Calculated properties

formula; symmetry; system; lab value; functional; remark; result
Ni₇Pd₅; Cmmm, No. 65; using the Co₅Ni₇ cell parameters; -; DFT-r2SCAN; -; "mean nearest-neighbor separation 2.365 Å; average Pd-site bond length (12 nearest neighbors) 2.493 Å"
MnPt7; Cmmm; +1.5% biaxial strain in the (001) plane; -; SevenNet-l3i5 (machine-learned potential); -; "strain energy per atom 4.148 meV per atom; average in-plane stress (σ_xx + σ_yy)/2 (tensile > 0) 2.767 GPa"
C₅H₉NSe₃S; P1, No. 1; -; -; MACE-MPA-0+D3(BJ) (machine-learned potential); -; bulk modulus 10 GPa
Ag₂PbGeO₄; I222, No. 23; under an applied pressure of 8 GPa; -; DFT-r2SCAN; -; volume per atom 13.8 Å^3/atom
NiCo₅Rh₄; P6̄m2, No. 187; uniaxial [112̄0] strain of +3%, laterally clamped; -; PET-OMat-S (machine-learned potential); -; "strain energy per atom 11.25 meV per atom; axial stress under uniaxial loading (tensile positive) 9.227 GPa"
rock-salt ScN; Fm3̄m, No. 225; (110) biaxial strain, ε = -0.75%; unstrained ScN (rock salt, Fm-3m): band gap = 1.2 eV (ARPES); DFT-HSE06; -; computed band-gap energy 0.84 eV
ordered In₀.₅Ga₀.₃₇₅Al₀.₁₂₅Sb; P4̄m2, No. 115; -; -; TASK; doubtful; "extinction coefficient at 589 nm 0.722; n(193 nm) 1.241"
ordered Cs₀.₂₅K₀.₂₅Na₀.₅MgP; I4mm, No. 107; -; -; mBJ; doubtful; hole effective mass m_h* harmonically averaged over directions 0.935 m_e
InMn₅; Cmmm, No. 65; -; -; DFT-PBEsol; -; "ρ_calc 8.751 g/cc; mean nearest-neighbor separation 2.417 Å; cell length a 3.838 Å; unit cell dimension b 10.07 Å; lattice parameter c 3.826 Å; average Mn-site bond length (12 nearest neighbors) 2.590 Å"
Ni₄ZrHf₂Si₄; Immm, No. 71; -; -; optB88-vdW; -; near-Fermi-level density of states (DOS, window half-width ≈ 0.4 eV) 0.376 states/eV per atom
V₂U; Fd3̄m, No. 227; uniaxially strained by +3% along [001]; -; DFT-r2SCAN; without LO-TO splitting; highest optical phonon frequency at Γ 322 1/cm
Ni₃Ru₃Ge₂Si₂; Cm, No. 8; (010) biaxial strain, ε = +0.5%; -; DFT-HSE06; -; "near-Fermi-level density of states (DOS, window half-width ≈ 0.2 eV) 0.339 states/eV per atom; strain energy per atom 0.426 meV per atom; average in-plane stress (σ_xx + σ_yy)/2 (tensile > 0) 1.090 GPa"
SrAl2P2; P63/mmc; -; -; LAK; -; volume per atom 23.1 Å^3/atom
BiRb₃As₆Se₁₂; P3̄, No. 147; using the K₃BiAs₆Se₁₂ cell parameters; -; DFT (LDA); -; computed minimum vertical band gap 1.475 eV
MoV₇; P4/mmm, No. 123; using the Nb₇Mo cell parameters; -; DFT-HSE06; -; near-Fermi-level density of states (DOS, window half-width ≈ 0.2 eV) 1.525 states/eV per atom
W2MoSe6; P-6m2; at 0.5 GPa; -; HSE06+D3; -; volume per atom 20.5 Å^3/atom
RbScI4O12; C2; -; -; DFT-HSE06; -; volume per atom 17.8 Å^3/atom
Pb₆Ir₇Y₄; Im3̄m, No. 229; -; -; DFT-r2SCAN; -; "VRH Poisson's ratio 0.277; v_L (polycrystal) 4.112 km/s; shear sound speed (polycrystalline) 2.285 km/s; Debye temperature Θ_D from the average sound velocity 276.7 K"
AlCo₃Mn₂; P3̄m1, No. 164; -; -; SOGGA; -; heat of formation -0.23 eV atom⁻¹
HfCsBr₃; P6₃/mmc, No. 194; -; -; TASK; -; computed band-gap energy 0.00 eV
tetragonal rutile VO₂; -; uniaxially strained by -2.4% along [110]; -; SevenNet-l3i5 (machine-learned potential); doubtful: it relaxed to a cell whose proportions differ from the given one's by over 8%; "strain energy per atom 7.247 meV per atom; axial stress under uniaxial loading (tensile positive) -9.682 GPa"
PtPd₄Mn; C2/m, No. 12; -; -; DFT-r2SCAN; -; net magnetic moment μ 0.00 μB per atom
Cs₂SiS₃; C2/m, No. 12; -; -; DFT-r2SCAN; -; m_e* 1.56 m_e
Al₆InP₇; R3m, No. 160; uniaxial [112̄0] strain of +2%, laterally clamped; -; DFT-r2SCAN; -; "hole effective mass m_h* harmonically averaged over directions 0.422 m_e; strain energy per atom 4.131 meV per atom; axial stress under uniaxial loading (tensile positive) 3.091 GPa"
Mg2YAsO6; R3; R3 order with 54% unlike pairs; -; DFT-r2SCAN; -; computed band-gap energy 4.45 eV
Hf2ZrS4Te2; P-3m1; -; -; rev-vdW-DF2; -; near-Fermi-level density of states (DOS, window half-width ≈ 0.2 eV) 0.261 states/eV per atom
ordered Sn₀.₇₅Ge₀.₂₅Te; P2/c, No. 13; uniaxially strained by +1.5% along [001]; -; mBJ; -; "strong-absorption onset (α = 10 μm⁻¹) 0.884 eV; 589 nm reflectivity 69.50 %; n(589 nm) 3.560; extinction coefficient at 589 nm 5.088; n(193 nm) 1.377; extinction coefficient at 193 nm 1.728"
HgSn₂PbTe₄; Imma, No. 74; ordering with Imma symmetry, 62% of pairs unlike; -; DFT-PBEsol; -; computed band-gap energy 0.00 eV
Ga₃Co₄Mn; Pmmm, No. 47; +2.4% biaxial strain in (100), no Poisson relaxation; -; N12; -; "near-Fermi-level density of states (DOS, window half-width ≈ 0.2 eV) 0.559 states/eV per atom; spin polarization ratio near the Fermi energy 36.43 %; largest atomic spin magnetic moment 3.021 μB"
ordered Hf₁.₅Zr₀.₅C; C2/m, No. 12; -; -; OFR2; doubtful: it includes the strain energy of another functional's geometry; configurational energy (R3̄m ordering taken as zero) 0.365 meV per atom
Pb₄P₅N₃; R3, No. 146; -; -; DFT (LDA); doubtful: it includes the strain energy of another functional's geometry; heat of formation 0.12 eV atom⁻¹
Al₅CoFe₄; P4/mmm, No. 123; -; -; DFT-r2SCAN; -; computed band-gap energy 0.00 eV